DFT results

PBE gives the scandium indium aluminum nitride ScInAl4N6 in No. 8 (remark: doubtful: it includes the strain energy of another functional's geometry) an E_form of -1.15 eV per atom. PW91 predicts that a sheet of Cu2WP2Cl2 (remark: doubtful) has an ionisation energy of 4.60 eV. HSE06@PBE gives a sheet of Ga6TeSe3S2 in No. 8 (3-layer stack) (remark: doubtful) an ionisation energy of 6.08 eV. rev-vdW-DF2 predicts that the (100) surface of BaCdSbF in P4/nmm (4.6 Å film) (remark: doubtful: it includes the strain energy of another functional's geometry) has an E_surf of 0.58 J/m^2. LDA predicts that a (110) slab of CoAgAl2 intermetallic in No. 123 (6.0 Å thick layer) (remark: doubtful: it includes the strain energy of another functional's geometry) has an E_surf of 1.77 J/m^2. PBEsol predicts that a neutral silicon vacancy (V_Si) in ruthenium lead silicide Ru4Pb3Si in No. 146 (supercell of 32 atoms) (remark: doubtful: the moment doesn't fit the electron count, so bands are partly filled on this k-mesh) has a net spin magnetic moment per cell of 0.777 μ_B and a highest spin moment of any atom of 0.087 μ_B. PBE+D3(BJ) gives a sheet of ordered InTe0.5Se0.5 in No. 160 (3-layer stack) an energy of cleavage of 0.31 J/m^2. PBE predicts that alumina(11-20) in No. 148 (4.8 Å thick layer) has a calculated bandgap energy of 3.56 eV. Experiment gives bulk Al2O3 (phase not stated) a band gap of 8.7 eV (approximate value). optB88-vdW gives neutral interstitial fluorine (F_i) in ordered Na0.5Li1.5S in No. 227 (supercell of 24 atoms) a net spin magnetic moment per cell of 0.997 μ_B and a highest spin moment of any atom of 0.150 μ_B. PBE predicts that neutral interstitial lithium (Li_i) in cubic strontium titanate in No. 221 (40-atom supercell, referenced to the pure elements) (remark: doubtful: it includes the strain energy of another functional's geometry) has a formation enthalpy of 1.12 eV. rigid-ion Morse (force field) gives Ti2GeO6 in No. 5 (remark: doubtful) a bulk modulus B of 95 GPa. PBEsol gives a neutral oxygen vacancy (V_O) (site 6 of 6) in ordered Mg0.5Zn0.5O in No. 156 (supercell of 36 atoms) a mean radial shift ⟨Δr⟩ of the defect's first neighbours (negative if inward) of -0.132 Å and a maximum atomic displacement in the host lattice of 0.176 Å. HSE06@PBE gives the yttrium aluminum nitride YAl3N4 in No. 156 a calculated width of the largest electronic gap close to EF of 3.427 eV and a calculated energy separation between the highest filled and lowest empty states of 3.427 eV. WC predicts that a (110) slab of TiWRh2 intermetallic in No. 123 (9.8 Å thick layer) (remark: doubtful: it includes the strain energy of another functional's geometry) has an E_surf of 2.81 J/m^2. PBEsol gives zinc-blende cadmium sulfide a cell length a of 5.834 Å, a theoretical density of 4.832 g/cm³, an average nearest-neighbor distance ⟨dNN⟩ of 2.526 Å and a mean bond length at the S site for 4-fold coordination of 2.526 Å. When CdS (F-43m) is measured, a = 5.82 Å (cubic, X-ray diffraction) and the density is 4.82 g/cm³ (cubic). PBE0@PBE predicts that a (010) slab of demicheleite-(I) (bismuth sulfoiodide) (4.2 Å thick layer) has a calculated bandgap energy of 3.74 eV. In experiments on bulk BiSI (Pnma), the band gap is 1.63 eV (band-edge photoluminescence peak at room temperature). PBEsol predicts that Pd2Au3Sb2Si3 in No. 10 has a theoretical density of 10.34 g/cm³, an average nearest-neighbor distance ⟨dNN⟩ of 2.589 Å, a cell length a of 6.385 Å, a unit-cell edge length b of 2.970 Å, a cell parameter along the c axis of 9.840 Å and a β (conventional cell) of 103.0 deg. HSE06@PBE predicts that a (11-20) slab of cadmium zinc selenide CdZn2Se3 in No. 156 (6.2 Å thick layer) has an ionisation energy of 6.36 eV. PBEsol predicts that the (0001) surface of InAlTe3 in R-3 (6.5 Å film) has an electron affinity (EA) of 4.74 eV. PBEsol gives a tin-for-indium substitution (Sn_In) (site 1 of 4) in ordered InP0.75As0.25 in No. 1 (1 out of 16) a cell length a of 4.193 Å, a unit-cell edge length b of 7.309 Å, a cell parameter along the c axis of 7.291 Å, an avg. dopant–NN distance (4 neighbors) of 2.601 Å and a ΔV_atom/V_atom of 1.055 %. LDA predicts that half-Heusler TiPtGe(110) (8.3 Å thick layer) (remark: doubtful: the gap is so narrow that the bands may be crossed or inverted) has a calculated bandgap energy of 0.04 eV. PBE predicts that ScAlN2 in P4/mmm has a frequency of the highest optical mode at Γ in the computed cell of 614.8 cm⁻¹. PBEsol gives a neutral O vacancy (next to 1 Nb and 1 Ti) in Ba2NbTiO6 in P4/mmm (30-atom cell) a DOS near EF (about ±0.4 eV) of 0.310 states/eV per atom. PBEsol gives a (11-20) slab of titanium molybdenum nitride TiMoN2 in No. 187 (7.1 Å thick layer) an E_vac − EF of 4.08 eV.